| Formula | Space group | Case | Method | Volume [Å³ per atom] | experiment |
|---|---|---|---|---|---|
| IrBa2O4 | I4/mmm | uniaxially strained by -1% along [110] | HSE06 | 15 | - |
| MnTa2Ti | P4/mmm | - | r2SCAN | 16 | - |
| Ni2RuMo | I4/mmm | - | HISS | 12 | - |
| TaNbB4 | Pmmm | 1 + 1 superlattice | PET-MAD-S 1.6 (machine-learned potential) | 9 | - |
| CoTa2 | I4/mcm | - | r2SCAN | 15 | volume = 15.49 Å³/atom (diffraction) |
| GaAuSe2 | C2/m | - | PET-OMat-S (machine-learned potential) | 25 | - |
| Lu2C3N6 | R-3c | - | r2SCAN | 15 | volume = 15.13 Å³/atom (293 K, diffraction) |
| Hg3K6O | C2/m | - | r2SCAN | 37 | - |